* Zr5Ge3C (space group #193): DFT (r2SCAN) calculated band gap 0.00 eV
* NaLaO2 (space group I41/amd): PET-MAD, harmonic (on a structure that the potential relaxed and DFT didn't) lowest Γ-point optical phonon frequency from a machine-learned potential (negative if imaginary) 78 cm⁻¹, highest Γ-point phonon frequency without LO-TO splitting (machine-learning potential) 366 cm⁻¹, lowest phonon frequency at cell-doubling wavevectors from a machine-learning potential (negative if imaginary) 58 cm⁻¹, largest imaginary phonon frequency from a machine-learning potential (given as negative, 0 if none) 0 cm⁻¹, phonon ω_max (MLIP) 580 cm⁻¹, mean phonon frequency ⟨ω⟩ (MLIP) 227 cm⁻¹
* TiAl4C4 (space group #164): DFT (PBE) density ρ 3.33 g/cm³, signed distance to the hull of all other phases (positive above) 63 meV atom⁻¹, crystal binding energy relative to isolated atoms 5.80 eV atom⁻¹, DOS at the Fermi level 0.22 per eV per atom
* Cu4TiS4 (space group #8): DFT (PBE) enthalpy of formation -0.59 eV atom⁻¹
* BaSnCl6 (space group #176), start: r²SCAN: G0W0 from r2SCAN minimum direct G0W0 band gap (r2SCAN starting point) 5.41 eV, smallest vertical gap minus band gap by single-shot GW on r2SCAN orbitals 0.02 eV
* alpha-HgI2 (space group #137): r2SCAN+D4 density ρ 6.09 g/cm³, signed distance to the hull of all other phases (positive above) -70 meV atom⁻¹; vs expt.: density 6.4 g/cm³ (α, tetragonal)
* magnesite (MgCO3): DFT (r2SCAN) mean atomic volume 9.3 Å3/atom; vs expt.: volume 9.32 Å³/atom (diffraction)
* LiMnCoGe (space group #216): DFT (PBE) density ρ 6.76 g/cm³, signed distance to the hull of all other phases (positive above) 64 meV atom⁻¹, crystal binding energy relative to isolated atoms 3.76 eV atom⁻¹, DOS at the Fermi level 0.45 per eV per atom
* CsFeO2 (space group #19), transition: Néel: r2SCAN+U fit to orders, Monte Carlo Néel temperature from energy mapping 851 K
* La3Al (space group #223): DFT (r2SCAN) net spin moment 0.28 μ_B/atom
* LiScTe2 (space group #166): r2SCAN with spin-orbit coupling valence-band-edge valley splitting calculated with r²SCAN 0.000 meV
* SeO2 (space group #40): r2SCAN+rVV10 enthalpy of formation -0.75 eV atom⁻¹; vs expt.: SeO2 (P42/mbc): formation enthalpy -56.33 kcal/mol (298 K)
* LaOF (space group F-43m): hybrid DFT (HSE06) calculated band gap 4.60 eV
* RbCoO2 (space group R-3m): DFT (PBE) net spin moment 0.00 μ_B/atom
* CaBe(CO3)F2 (space group #6), nonmagnetic calculation: DFT (r2SCAN) mean atomic volume 11.4 Å3/atom
* CuS2 (space group #147): DFT (r2SCAN) enthalpy of formation -0.08 eV atom⁻¹
* Ni3Te (space group #139): r2SCAN+rVV10 density ρ 8.03 g/cm³, crystal binding energy relative to isolated atoms 4.35 eV atom⁻¹, DOS at the Fermi level 1.161 per eV per atom
* HgSn3 (space group R-3m): r2SCAN+rVV10 mean atomic volume 26.3 Å3/atom
* SrIBr (space group #14): hybrid DFT (HSE06) calculated band gap 4.94 eV; vs expt.: SrIBr (Pnma): optical gap 5.7 eV (78 K)
* SrGeN2 (space group P212121): DFT (r2SCAN) density ρ 5.46 g/cm³, signed distance to the hull of all other phases (positive above) 20 meV atom⁻¹, crystal binding energy relative to isolated atoms 4.53 eV atom⁻¹
* TaWC2 (space group #160): DFT (r2SCAN) calculated band gap 0.00 eV
* Ce2SeF4 (space group #166): DFT (r2SCAN) (remark: the magnetic order is undecided) highest magnetic moment on any atom 0.94 μB, Js 0.00 T, lowest energy among non-FM spin configurations, referenced to FM -1 meV per magnetic atom
* Li2MnCl4 (space group #227): r2SCAN+U highest magnetic moment on any atom 4.37 μB, Js 0.00 T, lowest energy among non-FM spin configurations, referenced to FM -1 meV per magnetic atom
* Cs2Fe4O9 (space group #164): r2SCAN+U calculated Eg^dir 0.91 eV